Fe7V3O16 (space group Cm) | r²SCAN+U | magnetic moment 0.81 Bohr magnetons per atom
Fe2LiRbO4 (space group P1) | r²SCAN+U | magnetic moment 0.00 Bohr magnetons per atom
OsCrSr2O6 (space group P-3m1) | r²SCAN+U | magnetic moment 0.00 Bohr magnetons per atom [experiment: OsCrSr2O6 (R-3): saturation moment per atom 0.022 μB (polycrystal, 4.5 K, vibrating-sample magnetometry up to 35 T)]
IrScBiO6 (space group Pna21) | r²SCAN+rVV10 | magnetic moment 0.00 Bohr magnetons per atom
TaBaNS2 (space group P4mm) | r²SCAN+rVV10 | magnetic moment 0.00 Bohr magnetons per atom
Cu2NiZr (space group Pmmn) | r2SCAN meta-GGA | magnetic moment 0.00 Bohr magnetons per atom
In3Na (space group Pm-3m) | r2SCAN meta-GGA | magnetic moment 0.00 Bohr magnetons per atom
AcFrPo2 (space group P63/mmc) | r²SCAN+rVV10 | magnetic moment 0.00 Bohr magnetons per atom
TaRuAgO5 (space group Pc) | r2SCAN meta-GGA | magnetic moment 0.00 Bohr magnetons per atom
Mn2TaTi (space group Fm-3m) | DFT (PBEsol) (remark: the magnetic order is undecided) | magnetic moment 0.06 Bohr magnetons per atom
ScRu3Ge (space group P21/m) | r2SCAN meta-GGA | magnetic moment 0.00 Bohr magnetons per atom
VMgO2 (space group I41/amd) | r²SCAN+U | magnetic moment 0.00 Bohr magnetons per atom
TiHf5C5 (space group C2/m) | r2SCAN meta-GGA | magnetic moment 0.00 Bohr magnetons per atom
Fe4Nb2Hf2Ge3Si4 (space group I4/mmm) | r2SCAN meta-GGA | magnetic moment 0.00 Bohr magnetons per atom
BiCdNa (space group Pnma) | r²SCAN+rVV10 | magnetic moment 0.00 Bohr magnetons per atom
Ir2CaO5 (space group P4/mmm) | r2SCAN meta-GGA | magnetic moment 0.00 Bohr magnetons per atom
MoAgPO4F2 (space group P-1) | r²SCAN+U | magnetic moment 0.00 Bohr magnetons per atom
potassium metasilicate (space group Cmcm) | r2SCAN meta-GGA | magnetic moment 0.00 Bohr magnetons per atom
GaZn3Mn4 (space group Im-3m) | r2SCAN meta-GGA | magnetic moment 1.86 Bohr magnetons per atom
Ir2Si3 (space group P21/c) | r2SCAN meta-GGA | magnetic moment 0.00 Bohr magnetons per atom
Ni3HgO4 (space group P63/mmc) | r²SCAN+U | magnetic moment 0.00 Bohr magnetons per atom
Nb4Ru3Ba7O21 (space group R3) | r2SCAN meta-GGA (remark: the magnetic order is undecided) | magnetic moment 0.06 Bohr magnetons per atom
Pb2PdSe (space group R-3m) | r²SCAN+rVV10 | magnetic moment 0.00 Bohr magnetons per atom
FeGa6CrO12 (space group C2/c) | r²SCAN+U | magnetic moment 0.00 Bohr magnetons per atom